Calculated properties

SevenNet-l3i5 (machine-learned potential) gives GaIn2PAs2 in P3m1 (uniaxially strained by +3% along [0001]) a V/N of 27.1 Å³/atom.

SevenNet-0 (machine-learned potential) predicts that NiCo2RuSi8 in R3m (uniaxially strained by -1.5% along [11-20]) has a V/N of 13.5 Å³/atom.

DFT (PBEsol) gives GeSb2Se4 in I-4m2 (pressurized to 1.5 GPa) a V/N of 24.8 Å³/atom.

SevenNet-0 (machine-learned potential) gives Sn3SiGe5C9 in P31m (biaxially strained by +2% in the (0001) plane) a V/N of 13.9 Å³/atom.

DFT (r2SCAN) gives Al2InN3 in Cmc2_1 (biaxially strained by +2% in the (001) plane) a V/N of 12.2 Å³/atom.

GFN1-xTB (tight binding) predicts that MoTiS4 in P-6m2 (remark: doubtful: it relaxed to a cell whose proportions differ from the given one's by over 8%) has a V/N of 17.6 Å³/atom.

GFN1-xTB (tight binding) gives alpha-Ga2O3 in R-3c a V/N of 10.4 Å³/atom. Measurements on Ga2O3 (C2/m) find a volume of 10.44 Å³/atom (273 K, diffraction).

DFT (PBE) gives cesium lead iodide dibromide in P4/mmm a V/N of 46.3 Å³/atom.

rev-vdW-DF2 predicts that Ge2BiSbTe5 in R3m (-1% biaxial strain in the (0001) plane) has a V/N of 30.9 Å³/atom.

PET-MAD-S 1.6 (machine-learned potential) predicts that rock-salt lead selenide in Fm-3m has a V/N of 29.6 Å³/atom. When PbSe (Fm-3m) is measured, the volume is 28.45 Å³/atom (120 K, diffraction).

PBE+D3(BJ) gives GaIn3TeSe3 in P3m1 (biaxially strained by -1.2% in the (0001) plane) a V/N of 29.0 Å³/atom.

DFT (PBEsol) gives sulfur in C2/m (pressurized to 4.5 GPa) a V/N of 15.9 Å³/atom. In experiments on S (Fddd) at ambient pressure, the volume is 25.32 Å³/atom (diffraction).

SevenNet-l3i5 (machine-learned potential) gives Sn5Pb4Si in R3m (remark: doubtful: it relaxed to a cell whose proportions differ from the given one's by over 8%) a V/N of 36.7 Å³/atom.

DFT (PBEsol) gives GaIn5N6 in Cm a V/N of 14.7 Å³/atom.

CHGNet 0.3.0 (machine-learned potential) predicts that lanthanum cobaltite in Imma (biaxially strained by -4.5% in the (010) plane) has a V/N of 11.7 Å³/atom. When unstrained LaCoO3 (Pm-3m) is measured, the volume is 11.15 Å³/atom (diffraction).

DFT (r2SCAN) gives hexagonal Rb3Bi in P63/mmc a V/N of 49.5 Å³/atom.

PET-OMat-S (machine-learned potential) gives TaZrSi2 in Pmc2_1 a V/N of 16.5 Å³/atom.

DFT (PBEsol) gives ordered CdS0.5Te0.5 in R3m a V/N of 29.3 Å³/atom.

DFT (r2SCAN) predicts that Cd2Cs5As3 in I4/mmm has a V/N of 36.5 Å³/atom.

DFT (PBEsol) predicts that beta-quartz silica (biaxially strained by +1.6% in the (0001) plane) has a V/N of 14.0 Å³/atom. As measured, unstrained SiO2 (P6222) has a volume of 13.23 Å³/atom (diffraction).

SevenNet-l3i5 (machine-learned potential) gives Ti2HfSiO8 in Pmmm a V/N of 10.7 Å³/atom.

MACE-MPA-0 (machine-learned potential) predicts that TiSiN2O in Cc (biaxially strained by +1.2% in the (010) plane) (remark: doubtful: it relaxed to a cell whose proportions differ from the given one's by over 8%) has a V/N of 13.7 Å³/atom.

DFT (PBE) predicts that In2Fe9La in P4/mbm has a V/N of 15.2 Å³/atom.

rev-vdW-DF2 gives titanium disulfide in P-3m1 a V/N of 18.7 Å³/atom. Experiment gives TiS2 (P-3m1) a volume of 19.14 Å³/atom (diffraction).